PET-OMat-S (machine-learned potential) run on Ca5Sr3As4 in C2 finished: cell volume per atom = 29.9 Å³ per atom
GGA-PBEsol run on tin dioxide in C2/m finished: cell volume per atom = 12.9 Å³ per atom [experiment: SnO2 (P42/mnm): volume = 11.97 Å³/atom (diffraction)]
GGA-PBEsol run on GaCrCu2O4 in C2/m finished: cell volume per atom = 10.7 Å³ per atom
PET-OMAD-S (machine-learned potential) run on BiMgAu in F-43m, P = 3 GPa finished: cell volume per atom = 23.2 Å³ per atom
MACE-MPA-0+D3(BJ) (machine-learned potential) run on LaBaNO in Cm finished: cell volume per atom = 19.5 Å³ per atom
r²SCAN+SOC run on HfK2F4BrCl in Cm finished: cell volume per atom = 21.6 Å³ per atom
PET-OMat-S (machine-learned potential) run on AgKO2 in C2/c, (001) biaxial strain, ε = +1% finished: cell volume per atom = 21.2 Å³ per atom
HISS run on Al4AsTe3 in I4/mmm finished: cell volume per atom = 22.8 Å³ per atom
r²SCAN run on Fe4MgCaO6 in C2/m finished: cell volume per atom = 10.4 Å³ per atom
HSE run on CoFeWSi in F-43m finished: cell volume per atom = 12.1 Å³ per atom
MACE-MPA-0 (machine-learned potential) run on VRu2 in Immm, -1.6% biaxial strain in the (100) plane finished: cell volume per atom = 13.6 Å³ per atom
LDA run on HfPd2In in Fm-3m finished: cell volume per atom = 16.7 Å³ per atom
GGA-PBEsol run on Al3PNSb in P3m1 finished: cell volume per atom = 19.0 Å³ per atom
PET-OMat-S (machine-learned potential) run on Sc4Au3In in R-3m finished: cell volume per atom = 20.5 Å³ per atom
HISS run on KBrCl2 in R-3m finished: cell volume per atom = 29.4 Å³ per atom
WC run on BeTe in F-43m finished: cell volume per atom = 22.1 Å³ per atom
GGA-PBEsol run on YSrO4 in Cm finished: cell volume per atom = 14.4 Å³ per atom
GGA-PBEsol run on Ca2SrO3 in Immm finished: cell volume per atom = 15.5 Å³ per atom
GGA-PBEsol run on Ti3Si in Pm-3m finished: cell volume per atom = 15.1 Å³ per atom
GGA-PBEsol run on Na2CO3 in P63/mcm finished: cell volume per atom = 10.9 Å³ per atom [experiment: Na2CO3 (C2/m): volume = 11.52 Å³/atom (diffraction)]
HISS run on Bi2CeLi3 in P-3m1, (10-10) biaxial strain, ε = +0.75% finished: cell volume per atom = 24.4 Å³ per atom [experiment: unstrained Bi2CeLi3 (P-3m1): volume = 23.63 Å³/atom (200 K, diffraction)]
PET-OMAD-S (machine-learned potential) run on GaAl2BP4 in Amm2 finished: cell volume per atom = 18.0 Å³ per atom
r²SCAN run on Zn3HgS4 in P-43m finished: cell volume per atom = 21.0 Å³ per atom
HSE run on SrCaRu2Ge2 in P4mm finished: cell volume per atom = 22.1 Å³ per atom
GGA-PBEsol run on B5N3Sb2 in Imm2 finished: cell volume per atom = 10.7 Å³ per atom
r²SCAN+D3(BJ) run on magnesium thioaluminate in R-3m finished: cell volume per atom = 20.4 Å³ per atom [experiment: MgAl2S4 (Pnma): volume = 19.10 Å³/atom (diffraction)]
GFN1-xTB (tight binding) run on In3Al2P2As3 in R3m, -1% biaxial strain in the (0001) plane finished: cell volume per atom = 24.4 Å³ per atom
r²SCAN run on CuRbCs4O2S in P4/mmm finished: cell volume per atom = 34.4 Å³ per atom
r²SCAN run on GaCdNi in Amm2 finished: cell volume per atom = 16.9 Å³ per atom
r²SCAN-L run on Na4Cl3Br in Pm-3m finished: cell volume per atom = 22.3 Å³ per atom
SCAN0 run on Rb2AsAgCl6 in Fm-3m finished: cell volume per atom = 27.1 Å³ per atom
PET-MAD-S 1.6 (machine-learned potential) run on Cd6Se2TeS3 in P1 finished: cell volume per atom = 28.0 Å³ per atom